Sb2SeTe2 (#6), 2D form, layer count 2 by HSE06@PBE => calculated E_g (direct) 0.657 eV; vs experiment: bulk Sb2SeTe2 (R-3m): band gap 0.34 eV (296 K, optical transmission)
AuCuSb2(10-10) surface (#164), 11.1 Å thick film by LDA (remark: doubtful: it includes the strain energy of another functional's geometry) => surface energy γ 0.6 J/m2
AlBN2, 2D form by HSE06@PBE => conduction band minimum below the vacuum level 1.7 eV
Mg3ZnSi4N8 (#1) by BLYP => formation energy -1.2 eV/atom
ScNbO4 (Cmc21) by r²SCAN => atomic volume 13 A^3/atom
SnGeSi4N8 (#6), sulfur incorporated on the nitrogen sublattice (S(N)) (site 4 of 8), 12.5% S substitution by GGA-PBE => calculated width of the largest electronic gap close to E_F 0.967 eV, calculated E_LUMO − E_HOMO 0.000 eV
LiBe2PbGe(100) surface (#129), 5.9 Å thick film by GGA-PBEsol => work function φ 4.0 eV
BaSrTi2O6 (BST50) (#160) by PBEsol0 => calculated band gap 4.5 eV; vs experiment: Ba0.5Sr0.5TiO3 (alloy, Pm-3m): optical gap 3.2 eV (film, spin-coated at 8000 rpm on Si(100), annealed 850 C, reflectance Tauc plot)
3C-silicon carbide, indium incorporated on the silicon sublattice (In(Si)), site fraction 1/16 by GFN1-xTB (tight binding) => calculated width of the largest electronic gap close to E_F 1.854 eV, calculated E_LUMO − E_HOMO 0.000 eV; vs experiment: undoped SiC (3C, F-43m): band gap 2.2 eV (298 K)
defect chalcopyrite zinc thiogallate, silicon incorporated on the gallium sublattice (Si(Ga)) (site 1 of 2), site fraction 1/10 by r²SCAN => lattice parameter along the a axis 5.326 angstrom, unit cell dimension c 10.39 angstrom, average bond length at the dopant site (4 nearest neighbors) 2.248 angstrom, relative change in volume per atom 0.763 %
OsSbS(001) surface (#14), 11.6 Å thick film by TPSS (remark: doubtful: it includes the strain energy of another functional's geometry) => surface energy γ 1.3 J/m2
Cr2Si2TeS5, sheet by SevenNet-l3i5 (machine-learned potential) (remark: not the ground state) => formation energy -0.6 eV/atom